When Mn4Fe2B (Fd-3m) is calculated with PBE, the largest spin moment on one atom is 2.170 μB.

We ran PET-OMat-S (machine-learned potential) on Al4PAsSb2 (Pm) and found that its formation energy is -0.32 eV/atom.

When HfTiV2O8 (Cm) (+2.4% biaxial strain in the (010) plane, other dimensions held) is calculated with PBEsol (remark: doubtful: the gap is so narrow that the bands may be crossed or inverted), the computed band gap is 0.05 eV.

We ran mBJ on O4 Se1 V1 (P21/c) (ferromagnetic configuration) and found that its net magnetic moment is 0.17 μB/atom.

In the lab, TaC (Fm-3m) shows a volume of 11.04 Å³/atom (diffraction). We ran r2SCAN+rVV10 on rock-salt TaC (Fm-3m) and found that its volume is 11.1 Å³/atom.

We ran WC on Al1 As3 Ga2 (Cm) (constrained to the Ga2AlP3 lattice) and found that its computed band gap is 1.30 eV.

Experiment gives C (Fd-3m) a volume of 5.67 Å³/atom (diffraction). We ran PBEsol on C (Fd-3m) and found that its volume is 5.6 Å³/atom.

We ran MACE-MPA-0 (machine-learned potential) on Ga1 La1 O3 (Pm-3m) (remark: without LO-TO splitting) and found that its highest zone-center phonon frequency is 611 cm-1.

When ordered Cd0.5Hg0.5Se0.5Te0.5 (R3m) (+1% (0001) biaxial strain) is calculated with PBE, the lowest optical phonon at the zone centre (negative if imaginary) is 26.43 cm⁻¹.

We ran PBE+D3(BJ) on ordered Mo0.5W0.5STe (P-6m2) (+0.75% (0001) biaxial strain) and found that its volume is 20.7 Å³/atom.

When a two-dimensional crystal of Br2 Fe1 Ga1 O2 is calculated with PBEsol, the formation energy is -1.21 eV/atom.

When Cl6 Li1 Lu1 Rb2 (R-3m) is calculated with r2SCAN, the mean electron effective mass is 1.07 m_e.

When ordered Al0.5InGa0.5O3 (R3) is calculated with PBEsol, the mean electron effective mass is 0.22 m_e.

When ordered Hg0.5Zn0.5Te (P-4m2) is calculated with PBEsol (remark: doubtful: the gap is so narrow that the bands may be crossed or inverted), the computed smallest direct gap is 0.066 eV.

When Au3 In5 Sb1 Sn3 (Amm2) (+0.75% (001) biaxial strain) is calculated with PBEsol, the lattice constant a is 4.674 Å, the lattice constant b is 9.838 Å, the lattice constant c is 13.40 Å, the density is 8.852 g/cm³, the mean distance to the nearest neighbour is 2.858 Å and the shortest distance from Sb to its first shell of neighbours is 3.049 Å.

When Mg1 O8 Zr4 (R-3m) is calculated with PBE (remark: doubtful: it includes the strain energy of another functional's geometry), the formation energy is -2.92 eV/atom.